DFT results

[MACE-MPA-0+D3(BJ) (machine-learned potential)] Ga1 In1 S1 Se1 [P-6m2]: elastic stiffness constant C44 = 10.00 GPa, ν (Hill average) = 0.262
[PET-OMat-S (machine-learned potential)] Al3 Ni2 Rh1 [P4/mmm]: cell volume per atom = 13 Å3/atom
[DFT (LDA)] NaBiTi2O6 (sodium bismuth titanate) [P4mm], P = 4 GPa: unit-cell parameter a = 5.359 Å, c-axis length = 3.943 Å, theoretical density = 6.214 g/cc, mean distance to the closest neighbouring atom = 1.952 Å, d_min(Bi–any atom) = 2.302 Å [measured: Na0.5Bi0.5TiO3 (alloy, rhombohedral perovskite, R3c) at ambient pressure: density 6.01 g/cm³ (ceramic, X-ray density, powder XRD Rietveld)]
[MACE-MPA-0+D3(BJ) (machine-learned potential)] Ru2PtNiGe4 [Pm], +1.6% biaxial strain in the (001) plane: cell volume per atom = 15 Å3/atom
[GFN1-xTB (tight binding)] As1 Ga2 P1 [P3m1], +1.5% isotropic strain within the (0001) plane: cell volume per atom = 24 Å3/atom
[AM05] Al2 Lu1 O6 Y1 [P4/mmm]: m_h* (harmonic average over directions) = 0.742 mₑ
[rSCAN] NbS2Cl2, sheet, on the lattice of NbS2Br2: electron affinity (EA) = 4.2 eV
[DFT-r2SCAN] As1 Cd2 Cl1 [R-3m]: mean density of states in a window of roughly ±0.2 eV centred on E_F = 0.165 states/eV per atom, Fermi velocity averaged over the Fermi surface = 5.157 10⁵ m/s
[DFT-PBEsol] WO (tungsten monoxide) [Pm-3m]: B_0 = 330 GPa
[DFT-PBE] cubic perovskite CdTiO3 [Pm-3m], on the lattice of EuTiO3: mean distance to the closest neighbouring atom = 2.127 Å, average distance from the Cd site to its 12 nearest neighbors = 2.777 Å
[DFT-PBEsol] In1 N3 Sc1 Y1 [P3m1] (remark: doubtful): m_h* (harmonic average over directions) = 0.424 mₑ
[DFT-r2SCAN] stannite Cu2HgGeS4 [I-42m], +2.25% uniaxial deformation along [110]: unit-cell parameter a = 5.574 Å, c-axis length = 10.33 Å, theoretical density = 5.471 g/cc, mean distance to the closest neighbouring atom = 2.307 Å, shortest bond length from Ge to its first coordination sphere = 2.253 Å, distance from Ge to its farthest first-shell neighbor = 2.259 Å [measured: unstrained Cu2HgGeS4 (low-temperature tetragonal, I-42m): density 5.5339 g/cm³ (calculated from X-ray cell); unstrained Cu2HgGeS4 (I-42m): a = 5.49 Å]